Sn2GePb (Pm) by PET-OMAD-S (machine-learned potential) (remark: without LO-TO splitting) => highest-frequency Γ mode without LO–TO splitting 211 1/cm
wurtzite indium antimonide (P6_3mc), +1% biaxial strain in the (11-20) plane by DFT (PBE) (remark: without LO-TO splitting) => highest-frequency Γ mode without LO–TO splitting 164 1/cm; vs experimental value: unstrained InSb (zinc blende, F-43m): highest zone-centre phonon 180 cm⁻¹ (Raman spectroscopy)
InAlAsBi (Pmm2), on the lattice of InAlAsSb by PET-OMat-S (machine-learned potential) (remark: without LO-TO splitting) => highest-frequency Γ mode without LO–TO splitting 307 1/cm
rock-salt SnTe (Fm-3m), +2.25% biaxial strain in the (0001) plane, other dimensions held by PET-OMat-S (machine-learned potential) (remark: without LO-TO splitting) => highest-frequency Γ mode without LO–TO splitting 72 1/cm; vs experimental value: unstrained SnTe (rock salt, Fm-3m): zone-centre TO phonon 3.2 meV, or 25.8 cm⁻¹ (4 K)
Ti5C2N3 (C2/m) by PET-OMat-S (machine-learned potential) (remark: without LO-TO splitting) => highest-frequency Γ mode without LO–TO splitting 652 1/cm
ZrN (P63/mmc), +0.5% uniaxial strain along [0001] by SevenNet-0 (machine-learned potential) (remark: without LO-TO splitting) => highest-frequency Γ mode without LO–TO splitting 373 1/cm
HP3-silicon disulfide, -4.5% uniaxial strain along [100], other dimensions held by DFT (PBEsol) (remark: without LO-TO splitting) => highest-frequency Γ mode without LO–TO splitting 552 1/cm; vs experimental value: unstrained SiS2 (bulk chain structure of edge-sharing tetrahedra, Ibam): highest zone-centre phonon 630 cm⁻¹ (Raman)
HgMnSi (F-43m) by r2SCAN meta-GGA (remark: not the ground state; without LO-TO splitting) => highest-frequency Γ mode without LO–TO splitting 200 1/cm
MnFePd2 (I-4m2) by PET-OMat-S (machine-learned potential) (remark: not the ground state; without LO-TO splitting) => highest-frequency Γ mode without LO–TO splitting 229 1/cm
NiHg4 (Im-3m), at 6 GPa by PET-OMat-S (machine-learned potential) (remark: without LO-TO splitting) => highest-frequency Γ mode without LO–TO splitting 236 1/cm
RuIr (P4/mmm), +0.75% shear strain between [001] and [110] by DFT (PBEsol) (remark: without LO-TO splitting) => highest-frequency Γ mode without LO–TO splitting 181 1/cm
HfSnO4 (Cmmm), -0.75% biaxial strain in the (001) plane by DFT (PBEsol) (remark: without LO-TO splitting) => highest-frequency Γ mode without LO–TO splitting 775 1/cm
InGa3S4 (P3m1) by DFT-LDA (remark: without LO-TO splitting) => highest-frequency Γ mode without LO–TO splitting 356 1/cm
MoW2S6, sheet by PET-OMAD-S (machine-learned potential) (remark: without LO-TO splitting) => highest-frequency Γ mode without LO–TO splitting 444 1/cm
SrTi2HfO6 (P4/mmm) by MACE-MPA-0 (machine-learned potential) (remark: without LO-TO splitting) => highest-frequency Γ mode without LO–TO splitting 775 1/cm
ZrSnS4, sheet, +2% uniaxial strain in its plane, at right angles to a shortest lattice vector, other dimensions held by DFT (PBE) (remark: without LO-TO splitting) => highest-frequency Γ mode without LO–TO splitting 330 1/cm
KNaBiNbO6 (Pmmm) by SevenNet-l3i5 (machine-learned potential) (remark: without LO-TO splitting) => highest-frequency Γ mode without LO–TO splitting 751 1/cm
ordered Sc0.5In0.5N (R-3m), +1.6% biaxial strain in the (0001) plane by r2SCAN meta-GGA (remark: without LO-TO splitting) => highest-frequency Γ mode without LO–TO splitting 581 1/cm
ScGa3O6 (Cm) by GFN1-xTB (tight binding) (remark: without LO-TO splitting) => highest-frequency Γ mode without LO–TO splitting 690 1/cm
Mn2Pd (P-3m1) by SevenNet-l3i5 (machine-learned potential) (remark: without LO-TO splitting) => highest-frequency Γ mode without LO–TO splitting 429 1/cm
PdCo2Ni (P4/mmm) by PET-OMat-S (machine-learned potential) (remark: without LO-TO splitting) => highest-frequency Γ mode without LO–TO splitting 236 1/cm
TaNb2C3 (R32), -1.5% uniaxial strain along [0001] by DFT (PBEsol) (remark: without LO-TO splitting) => highest-frequency Γ mode without LO–TO splitting 548 1/cm
TaWAs2 (Pmm2), -1.2% biaxial strain in the (100) plane by PET-OMat-S (machine-learned potential) (remark: without LO-TO splitting) => highest-frequency Γ mode without LO–TO splitting 269 1/cm
TiGeO4 (Cmmm) by DFT (PBEsol) (remark: without LO-TO splitting) => highest-frequency Γ mode without LO–TO splitting 799 1/cm